With DFT (PBE), we obtain for V3ReB4 (Cm) a volume of 9.3 Å³ per atom.
Calculations on rock salt caesium iodide with DFT (r2SCAN) yield a volume of 59.0 Å³ per atom. Experimentally, CsI (Pm-3m) has a volume of 47.62 Å³/atom (diffraction).
With r²SCAN+rVV10, we obtain for TiCl3 (Pmmn) (no spin) a volume of 23.6 Å³ per atom. As measured, TiCl3 (R-3) has a volume of 24.04 Å³/atom (diffraction).
With DFT (r2SCAN), we obtain for Si7B6O23 (Ima2) a volume of 23.9 Å³ per atom.
With DFT (r2SCAN), we obtain for Ni6Na5As6 (Cmm2) a volume of 18.7 Å³ per atom.
Calculations on Dy4Ra3O9 (P3) with DFT (r2SCAN) yield a volume of 17.6 Å³ per atom.
Calculations on WZnCa2O6 (P2_1/c) with DFT (r2SCAN) yield a volume of 11.7 Å³ per atom.
With r²SCAN+rVV10, we obtain for antimony sesquioxide (Iba2) a volume of 16.3 Å³ per atom. In experiments on Sb2O3 (Fd-3m), the volume is 17.17 Å³/atom (diffraction).
Calculations on CoBa2O3 (Cmcm) with r²SCAN+U yield a volume of 18.8 Å³ per atom.
With DFT (r2SCAN), we obtain for B4O3N2 (Imm2) a volume of 6.5 Å³ per atom.
With DFT (r2SCAN), we obtain for TiNiSi-type SnPtLa a volume of 24.2 Å³ per atom. In the lab, SnPtLa (Pnma) shows a volume of 23.63 Å³/atom (diffraction).
With DFT (r2SCAN), we obtain for AuCuPdLi (P4/nmm) (spin polarisation off) a volume of 13.9 Å³ per atom.
With DFT (r2SCAN), we obtain for Os4Co3CuO12 (Im-3) a volume of 10.3 Å³ per atom.
With r²SCAN+rVV10, we obtain for CuKTe2 (I-4m2) a volume of 28.4 Å³ per atom.
With r²SCAN+rVV10, we obtain for MgLuCsO3 (Cmcm) a volume of 15.5 Å³ per atom.
With r²SCAN+U, we obtain for FeBa2O3 (Pnma) a volume of 17.5 Å³ per atom.
With DFT (r2SCAN), we obtain for bismuth(III) chloride (P6_3/m) a volume of 26.7 Å³ per atom. Experimentally, BiCl3 (Pna21) has a volume of 27.58 Å³/atom (diffraction).
Calculations on Sc2As (I4/mmm) with DFT (PBE) yield a volume of 20.0 Å³ per atom.
Calculations on barium monoferrite (P6_322) with r²SCAN+U yield a volume of 16.3 Å³ per atom. When BaFe2O4 (Cmc21) is measured, the volume is 15.47 Å³/atom (diffraction).
With DFT (r2SCAN), we obtain for NiAs-type magnesium telluride (P6_3/mmc) a volume of 26.3 Å³ per atom. When MgTe (P63mc) is measured, the volume is 33.00 Å³/atom (diffraction).
With r²SCAN+rVV10, we obtain for CdZr3 (P4/mmm) a volume of 22.3 Å³ per atom.
With DFT (r2SCAN), we obtain for IrTiGe (P-62m) (spin polarisation off) a volume of 15.2 Å³ per atom.
Calculations on Sn2KRb (Cc) with DFT (r2SCAN) yield a volume of 42.1 Å³ per atom.
With DFT (r2SCAN), we obtain for PtBa2N2 (I4/mmm) a volume of 22.5 Å³ per atom.
Calculations on Tc3Ge (P6_3/mmc) with DFT (r2SCAN) yield a volume of 14.2 Å³ per atom.
Calculations on tetragonal SnPtMn2 (I-4m2) with r²SCAN+rVV10 yield a volume of 16.1 Å³ per atom.
With DFT (r2SCAN), we obtain for lithium lanthanum orthosilicate (Pna2_1) a volume of 12.4 Å³ per atom.
Calculations on LiFe2F7 (C2/c) with r²SCAN+U yield a volume of 13.5 Å³ per atom.
Calculations on BiTlCs2F6 (Fm-3m) with DFT (PBE) yield a volume of 24.8 Å³ per atom. As measured, it has a volume of 23.01 Å³/atom (diffraction).
With DFT (r2SCAN), we obtain for MoOsIr (P21/m) a volume of 14.5 Å³ per atom.
Calculations on BeNi2Li (Fm-3m) with DFT (r2SCAN) yield a volume of 9.3 Å³ per atom.
Calculations on CeBC3 (Cmmm) with DFT (PBE) yield a volume of 10.6 Å³ per atom.